Computed values

Crystal; Symmetry; System; Functional; Remark; Theoretical band gap [eV]; lab value
SnSO4; Pnma; -; HSE06@PBE; -; 4.97; -
CuAu-I ordered As2GaIn; P-4m2, No. 115; -; LAK; -; 0.43; Ga0.5In0.5As (alloy, F-43m): band gap = 0.75 eV
IrSb3; Im-3; -0.8% uniaxial strain along [111]; PBEsol; -; 0.17; -
AlBi3N4; P-43m, No. 215; -; SCAN; -; 0.00; -
CoMnP; P-62m, No. 189; Amm2 starting geometry; PBEsol; -; 0.00; -
AlGaTe2; -; 2D sheet, strained -0.8% along both in-plane axes; PBE0@PBE; -; 3.11; -
Ge4SSe2Te; Pm, No. 6; +2.25% isotropic strain within the (001) plane; r²SCAN+rVV10; -; 0.99; -
NbO6Sr2Zr; P4/mmm, No. 123; -; PW91; -; 0.00; -
MoNbS6W; -; 2D sheet; WC; -; 0.00; -
Pb2ZrHfO6; P4mm; -; rSCAN; -; 2.60; -
Rh2Au2CSe; P4mm; -; PBEsol; -; 0.00; -
zuktamrurite (FeP2); -; -; HSE06; -; 1.66; band gap = 0.37 eV
CsCl-type MnZn; -; +0.8% isotropic strain within the (001) plane; optB88-vdW; -; 0.00; -
NiRuSi2; P2_1, No. 4; uniaxially strained by +2% along [010]; HSE06; doubtful: the gap is so narrow that the bands may be crossed or inverted; 0.12; -
BaPb; Cmcm, No. 63; +0.8% isotropic strain within the (001) plane; PBE; -; 0.00; -
CsCl-type FLi; -; -; PBEsol; -; 7.68; FLi (rock-salt, Fm-3m): band gap = 14.0 eV (approximate)
SSeSn; P2_1/m, No. 11; -1.6% isotropic strain within the (100) plane; B3PW91; -; 1.64; SSeSn (alloy, P-3m1): band gap = 1.59 eV (nanostructure, diffuse reflectance)
HfO8Si2Zr; I-4m2, No. 119; uniaxially strained by +2.4% along [100]; HSE06@PBE; -; 6.75; -
Co3Fe3S8; R-3m, No. 166; +3% isotropic strain within the (0001) plane; LDA; -; 0.00; -
SeTe3W2; P3m1, No. 156; uniaxially strained by -2.4% along [11-20]; PBE0; -; 1.84; -
AsBrCdHg; R3m, No. 160; uniaxially strained by -1.2% along [0001]; HSEsol; -; 0.00; -
C; -; 2D sheet, strained +2% along both in-plane axes; PBEsol; -; 0.00; -
Zr3GeO8; Pmmm; -; r²SCAN; doubtful; 1.93; -
Ag; Fm-3m, No. 225; -; PBE+D3(BJ); -; 0.00; band gap = 0 eV (a metal, no gap)
AlCu; Pm-3m, No. 221; under 6 GPa; LDA; -; 0.00; AlCu (C2/m) at ambient pressure: band gap = 0 eV (metallic, no gap)
MoB2; P63/mmc; +3% biaxial strain in the (11-20) plane; LAK; -; 0.00; unstrained MoB2 (phase not stated): band gap = 0 eV (a metal, no gap)
Nb2Ru2TaW; P4mm, No. 99; -; PBEsol; -; 0.00; -
LuO8Ta2Y; C2, No. 5; -; revPBE; -; 4.11; -
Ta2W3; Fmmm, No. 69; +2% strain along [100], no Poisson relaxation; PBEsol; -; 0.00; -
Sn2SeTe; P4/mmm; +0.75% biaxial strain in the (100) plane; PBEsol; -; 0.00; -
HfO8Ti3; Immm, No. 71; -; PBEsol; -; 1.91; -
Co2Fe; I4/mmm, No. 139; -; PBE; -; 0.00; -